Simulation summary

CsMg4Sb3 (space group P4/mmm) was studied in LDA, where its volume per atom equals 30.1 Å³ per atom.

Within HSE06, Cs3Rb5Te4 (space group Pm) is found to have a volume per atom of 50.1 Å³ per atom.

Within SOGGA, Pt₅Re (space group Cmmm) is found to have a volume per atom of 14.7 Å³ per atom.

HgInBiSe (space group R3m) was studied in PET-OMAD-S (machine-learned potential), where its volume per atom equals 33.4 Å³ per atom.

Cd₃MgSSe₃ (space group Pm) was studied in PBEsol, where its volume per atom equals 26.7 Å³ per atom.

Within HSE06, AlCuMo₂ (space group P4/mmm) is found to have a volume per atom of 14.3 Å³ per atom.

S₇Sc₂Si₂ (space group C2/m) was studied in MACE-MPA-0 (machine-learned potential), where its volume per atom equals 22.8 Å³ per atom.

Within rigid-ion Morse (force field), SrCa3O4 (space group P-43m) is found to have a volume per atom of 19.6 Å³ per atom.

Within HSE06, AlO₆RuSr₂ (space group Fm-3m) (remark: not the ground state) is found to have a volume per atom of 11.3 Å³ per atom.

Pb₄SSeTe₂ (space group Pmm2) was studied in MS-B86bl, where its volume per atom equals 31.5 Å³ per atom.

Nb₃Rh (space group Fm-3m) was studied in mBEEF, where its volume per atom equals 16.4 Å³ per atom. In the lab, Nb3Rh (Pm-3n) shows a volume of 16.73 Å³/atom (diffraction).

CuLa₂Sc (space group P4mm) was studied in PET-OMat-S (machine-learned potential), where its volume per atom equals 26.7 Å³ per atom.